{"formula": "Ba₂TiSnO₆", "sg": "P4/mmm", "case": "(001) in-plane biaxial strain of -1%", "xc": "r2SCAN", "cell volume per atom [Å³/atom]": 13.3}
{"formula": "Na4SnO3", "sg": "Cc", "xc": "r2SCAN", "cell volume per atom [Å³/atom]": 16.5}
{"formula": "HfGeTe4", "sg": "Cmc21", "case": "+1.5% biaxial strain in the (010) plane", "xc": "PET-OMAD-S+D3(BJ) (machine-learned potential)", "cell volume per atom [Å³/atom]": 26.5, "measured": "unstrained HfGeTe4 (Cmc21): volume = 29.03 Å³/atom (290 K, diffraction)"}
{"formula": "Ca₄Mn₂O₇", "sg": "Cmce", "xc": "PBE+U", "cell volume per atom [Å³/atom]": 12.9}
{"formula": "Ba₂PbGeF₁₂", "sg": "C2/m", "xc": "PBEsol", "cell volume per atom [Å³/atom]": 14.8}
{"formula": "InBAsSb", "sg": "R3m", "xc": "PET-MAD-S 1.6 (machine-learned potential)", "cell volume per atom [Å³/atom]": 23.0}
{"formula": "Li4CuAsF3", "sg": "P6/mmm", "case": "+1.5% uniaxial strain along [0001]", "xc": "PBEsol", "cell volume per atom [Å³/atom]": 12.7}
{"formula": "SnCdSSe", "sg": "Pmm2", "xc": "PET-OMat-S (machine-learned potential)", "cell volume per atom [Å³/atom]": 32.2}
{"formula": "Cd2AuAg", "sg": "Fm-3m", "xc": "LDA", "cell volume per atom [Å³/atom]": 17.5, "measured": "volume = 18.35 Å³/atom (diffraction)"}
{"formula": "Hg₅SSe₃Te", "sg": "Imm2", "xc": "r2SCAN+rVV10", "cell volume per atom [Å³/atom]": 29.4}
{"formula": "Cs₂LiInCl₆", "sg": "R-3m", "xc": "PBE", "cell volume per atom [Å³/atom]": 30.2, "measured": "volume = 28.02 Å³/atom (diffraction)"}
{"formula": "Zr₂S₃Se", "sg": "P3m1", "xc": "LDA", "cell volume per atom [Å³/atom]": 22.2}